Calculated properties

Q: What does DFT (LDA) give for Hf4S10Ti (space group C2/m) (remark: doubtful: it includes the strain energy of another functional's geometry)?
A: The formation energy is -1.73 eV/atom.

Task: estimate the PET-MAD-S 1.6 (machine-learned potential) result for the Ag2As2Ba (1 0 0) surface (space group I4/mmm) (9.0 Å thick).
Answer: E_surf 0.80 J m⁻²

Task: estimate the DFT-PBEsol result for HfN8Zr7 (space group C2/m).
Answer: density of states within about 0.4 eV of the Fermi energy 0.317 states/eV per atom

Task: estimate the SevenNet-l3i5 (machine-learned potential) result for a neutral Si vacancy (site 4 of 5) in C6Si5Sn (space group P3m1) (48-atom cell, μi = μi(pure element)).
Answer: formation energy 6.80 eV

Q: What does rev-vdW-DF2 give for a sheet of MoSeTe (space group P3m1) (4 layers)?
A: The mean nearest-neighbour distance is 2.610 Å, the vertical distance between the top and bottom atoms is 23.62 Å and the average spacing between adjacent layers is 6.682 Å.

Task: estimate the DFT-PBEsol result for the zinc tin nitride (11-20) surface (space group P-6m2) (7.3 Å thick).
Answer: mean nearest-neighbour distance 2.047 Å, slab thickness between the outermost nuclei 5.632 Å and minimum interatomic distance 2.000 Å

Task: estimate the DFT-r2SCAN result for a neutral Bi vacancy (site 1 of 2) in Bi4GeTe7 (space group P-3m1) (supercell of 36 atoms) (remark: doubtful: the moment doesn't fit the electron count, so bands are partly filled on this k-mesh).
Answer: net spin magnetic moment per cell 1.203 μB and maximum local spin moment 0.160 μB

Task: estimate the optB88-vdW result for Sb substituting for Ge in GeSi2C2Sn (space group P3m1) (1 in 9) (remark: doubtful: it includes the strain energy of another functional's geometry).
Answer: energy of substitution 1.66 eV

Task: estimate the PET-MAD-S 1.6 (machine-learned potential) result for Al2CTe (space group R3m).
Answer: incompressibility 74 GPa

Task: estimate the PBEsol+D3(BJ) result for a freestanding sheet of Bi2Sb2Se3Te3 (space group Pm) (2L) (remark: doubtful).
Answer: E_vac − E_VBM 5.42 eV

Task: estimate the DFT-r2SCAN result for the C2GeSi3 (1 0 0) surface (space group Imm2) (6.5 Å thick).
Answer: calculated VBM–CBM gap 0.50 eV

Q: What does MACE-MPA-0 (machine-learned potential) give for GeHfO8SiZr (space group I-4)?
A: The average volume per atom is 10.4 Å³ per atom.

Task: estimate the PBEsol+D3(BJ) result for a neutral Li-on-I antisite in LiIO3 (space group P63) (30-atom cell, from the pure elements) (remark: doubtful: it includes the strain energy of another functional's geometry).
Answer: formation energy 3.91 eV

Q: What does SevenNet-l3i5 (machine-learned potential) give for muriate of potash?
A: The average volume per atom is 32.6 Å³ per atom.
In experiments on KCl (Fm-3m), the volume is 30.94 Å³/atom (diffraction).

Q: What does PET-MAD-S 1.6 (machine-learned potential) give for a Bi-for-Se substitution (site 5 of 8) in Mo2Se8TaW (space group P3m1) (substitution level 1/24) (remark: doubtful: it includes the strain energy of another functional's geometry)?
A: The energy of substitution is 2.17 eV.

Q: What does DFT (LDA) give for Ga3InTe4 (space group I-42m)?
A: The average volume per atom is 26.8 Å³ per atom.